DFT results

Na$_2$Li$_2$SrP$_2$ [R$\bar{3}$m] by r2SCAN+rVV10 -> calculated energy gap 1.49 eV
PdBe$_2$Al [Fm$\bar{3}$m] by r2SCAN -> calculated energy gap 0.00 eV
TlIn$_3$Br$_4$ [Pmm2] by optB86b-vdW -> calculated energy gap 1.19 eV
rucklidgeite (PbBi$_2$Te$_4$) by HSE06 -> calculated energy gap 0.79 eV [lab value: band gap = 0.23 eV (an indirect gap, at 17 K, by angle-resolved photoemission, on a single crystal)]
KNa2As [Pmmn] by HSE06 -> calculated energy gap 0.68 eV
LiGeON [Pca21] by HSE06 -> calculated energy gap 5.12 eV
KBiO2 [Cm] by HSE06 -> calculated energy gap 2.01 eV
CaCuAl [P$\bar{6}$m2] by PBEsol -> calculated energy gap 0.00 eV
Au$_3$N [Pm$\bar{3}$m] by HSE06 -> calculated energy gap 1.24 eV
YAgS2 [P-3m1] by DD-r2SCANH with spin-orbit coupling -> calculated energy gap 2.51 eV
K$_2$AuSb [Cmcm] by HSE06 -> calculated energy gap 1.47 eV
SrAcAlSnO$_6$ [R3] by HSE06 -> calculated energy gap 5.17 eV
Li2CaGeO4 [I-42m] by DD-r2SCANH with spin-orbit coupling -> calculated energy gap 8.00 eV
tetragonal TlInSe$_2$ [I4/mcm] by HSE06 -> calculated energy gap 1.21 eV [lab value: band gap = 1.1 eV]
Er$_2$Ge$_2$O$_7$ [C2/m] by HSE06 (remark: 4f levels left out) -> calculated energy gap 5.98 eV
12R-PbI$_2$ [R$\bar{3}$m] by DD-RSH-CAM with spin-orbit coupling -> calculated energy gap 2.59 eV [lab value: PbI2 (P-3m1): band gap = 2.55 eV]